{"formula": "InGeTe₃", "sg": "R3̄, #148", "case": "temperature: 300, grain: 20", "xc": "r2SCAN+rVV10", "κ_L along c at 300 K (r2SCAN-BTE) [W/mK]": 0.72, "lab value": "thermal conductivity = 1.083 W/(m K) (polycrystal, 300 K, less the electrons' part, total conductivity less the Wiedemann-Franz electronic part)"}
{"formula": "Cu₂MgSiSeS₃", "sg": "Pmn2₁, #31", "case": "temperature: 300", "xc": "r²SCAN", "κ_L along c at 300 K (r2SCAN-BTE) [W/mK]": 3.86}
{"formula": "Cu₂InAlS₄", "sg": "I4̄2m, #121", "case": "temperature: 300", "xc": "r²SCAN", "κ_L along c at 300 K (r2SCAN-BTE) [W/mK]": 6.09}
{"formula": "Cu₂CdSiS₄", "sg": "I4̄2m, #121", "case": "temperature: 300", "xc": "r²SCAN", "κ_L along c at 300 K (r2SCAN-BTE) [W/mK]": 3.39}
{"formula": "CdGa₄As₄S", "sg": "Cm, #8", "case": "temperature: 300", "xc": "r2SCAN+rVV10", "κ_L along c at 300 K (r2SCAN-BTE) [W/mK]": 10.99}
{"formula": "wurtzite MgTe", "case": "temperature: 300", "xc": "r²SCAN", "κ_L along c at 300 K (r2SCAN-BTE) [W/mK]": 18.45}
{"formula": "InAlSeS2", "sg": "P61", "case": "temperature: 300", "xc": "r²SCAN", "κ_L along c at 300 K (r2SCAN-BTE) [W/mK]": 3.58}
{"formula": "CdInSbTe", "sg": "Pca21", "case": "temperature: 300", "xc": "r2SCAN+rVV10", "κ_L along c at 300 K (r2SCAN-BTE) [W/mK]": 3.94}
{"formula": "Zn2TeS", "sg": "I-42d", "case": "temperature: 300", "xc": "r²SCAN", "κ_L along c at 300 K (r2SCAN-BTE) [W/mK]": 14.60}
{"formula": "MgIn₂S₄", "sg": "P4₁22, #91", "case": "temperature: 300, grain: 50", "xc": "r2SCAN+rVV10", "κ_L along c at 300 K (r2SCAN-BTE) [W/mK]": 6.19, "lattice thermal conductivity relative to bulk for a grain size of 50 nm at 300 K (dispersion-corrected r2SCAN) [%]": 31.4}
{"formula": "LiHgVO₄", "sg": "Cmcm, #63", "case": "temperature: 300", "xc": "r2SCAN+rVV10", "κ_L along c at 300 K (r2SCAN-BTE) [W/mK]": 3.66}
{"formula": "Ag₂CdSnTe₄", "sg": "I4̄, #82", "case": "temperature: 300", "xc": "r2SCAN+rVV10", "κ_L along c at 300 K (r2SCAN-BTE) [W/mK]": 1.11}
{"formula": "ZrSnO4", "sg": "P2/c", "case": "temperature: 300", "xc": "r²SCAN", "κ_L along c at 300 K (r2SCAN-BTE) [W/mK]": 13.79}
{"formula": "Mg4TeSe2S", "sg": "Pmn21", "case": "temperature: 300", "xc": "r²SCAN", "κ_L along c at 300 K (r2SCAN-BTE) [W/mK]": 8.57}
{"formula": "AgZn₂InS₄", "sg": "I4̄, #82", "case": "temperature: 300", "xc": "r²SCAN", "κ_L along c at 300 K (r2SCAN-BTE) [W/mK]": 3.26}
{"formula": "MgAl₂GeN₄", "sg": "Pmn2₁, #31", "case": "temperature: 300", "xc": "r²SCAN", "κ_L along c at 300 K (r2SCAN-BTE) [W/mK]": 92.51}
{"formula": "Al₂SiTe", "sg": "Pna2₁, #33", "case": "temperature: 300", "xc": "r2SCAN+rVV10", "κ_L along c at 300 K (r2SCAN-BTE) [W/mK]": 11.16, "increase in lattice thermal conductivity on isotopic purification at 300 K (dispersion-corrected r2SCAN) [%]": 4.5}
{"formula": "Mg₂ZnTe₃", "sg": "Cmc2₁, #36", "case": "temperature: 300, grain: 50", "xc": "r²SCAN", "κ_L along c at 300 K (r2SCAN-BTE) [W/mK]": 11.37, "r2SCAN lattice thermal conductivity for 50 nm grains normalized to the bulk value at 300 K [%]": 30.2}
{"formula": "Ag₂CdSnSeS₃", "sg": "Pc, #7", "case": "temperature: 300", "xc": "r2SCAN+rVV10", "κ_L along c at 300 K (r2SCAN-BTE) [W/mK]": 0.45}
{"formula": "Al₂GeTe", "sg": "I4̄2d, #122", "xc": "r²SCAN", "κ_L along c at 300 K (r2SCAN-BTE) [W/mK]": 21.46}
{"formula": "ScInS₃", "sg": "I4₁/amd, #141", "case": "temperature: 300", "xc": "r²SCAN", "κ_L along c at 300 K (r2SCAN-BTE) [W/mK]": 3.31}
{"formula": "HgCd₄Te₅", "sg": "I4̄, #82", "case": "temperature: 300", "xc": "r2SCAN+rVV10", "κ_L along c at 300 K (r2SCAN-BTE) [W/mK]": 1.26}
{"formula": "AgZn₂InTe₄", "sg": "I4̄, #82", "case": "temperature: 300", "xc": "r²SCAN", "κ_L along c at 300 K (r2SCAN-BTE) [W/mK]": 3.77}
{"formula": "MgHgTe2", "sg": "I-42d", "case": "temperature: 300", "xc": "r2SCAN+rVV10", "κ_L along c at 300 K (r2SCAN-BTE) [W/mK]": 0.71}
{"formula": "SrMg₂Sb₂", "sg": "P3̄m1, #164", "case": "temperature: 300, grain: 2", "xc": "r2SCAN+rVV10", "κ_L along c at 300 K (r2SCAN-BTE) [W/mK]": 7.78}
{"formula": "Sr2SiS4", "sg": "P21", "case": "temperature: 300", "xc": "r²SCAN", "κ_L along c at 300 K (r2SCAN-BTE) [W/mK]": 0.94}
{"formula": "CuMg₂InS₄", "sg": "Pmn2₁, #31", "case": "temperature: 300, grain: 20", "xc": "r2SCAN+rVV10", "κ_L along c at 300 K (r2SCAN-BTE) [W/mK]": 6.53}
{"formula": "Sr₃Al₂O₆", "sg": "C2/c, #15", "case": "temperature: 300", "xc": "r²SCAN", "κ_L along c at 300 K (r2SCAN-BTE) [W/mK]": 2.90}
{"formula": "Zn₂Ge₃O₈", "sg": "C2/m, #12", "case": "temperature: 300", "xc": "r²SCAN", "κ_L along c at 300 K (r2SCAN-BTE) [W/mK]": 17.01}
{"formula": "Cd₄TeSe₃", "sg": "I4̄2m, #121", "case": "temperature: 300", "xc": "r2SCAN+rVV10", "κ_L along c at 300 K (r2SCAN-BTE) [W/mK]": 3.84}
{"formula": "MgScAlO₄", "sg": "P2/m, #10", "case": "temperature: 300", "xc": "r²SCAN", "κ_L along c at 300 K (r2SCAN-BTE) [W/mK]": 11.40, "lab value": "MgScAlO4 (R-3m): thermal conductivity = 6.2 W/(m K) (295 K, dc heated bar)"}
{"formula": "chalcopyrite AgGaS₂", "sg": "I4̄2d, #122", "case": "temperature: 300", "xc": "r2SCAN+rVV10", "κ_L along c at 300 K (r2SCAN-BTE) [W/mK]": 0.86, "lab value": "thermal conductivity = 1.4 W/(m K) (along c, 293 K)"}